Simulation summary

Task: estimate the AM05 result for n = 3 Ruddlesden–Popper Sr4Ti3O10.
Answer: mean atomic volume 12.6 A^3/atom

Q: What does r²SCAN give for InAl5P4Sb2 [P3m1]?
A: The mean atomic volume is 24.0 A^3/atom.

Q: What does HSE06 give for VZn2Al intermetallic [C2/m]?
A: The mean atomic volume is 13.9 A^3/atom.

Q: What does r²SCAN give for WRh3 intermetallic [P6_3/mmc]?
A: The mean atomic volume is 14.0 A^3/atom.
In the lab, it shows a volume of 14.00 Å³/atom (diffraction).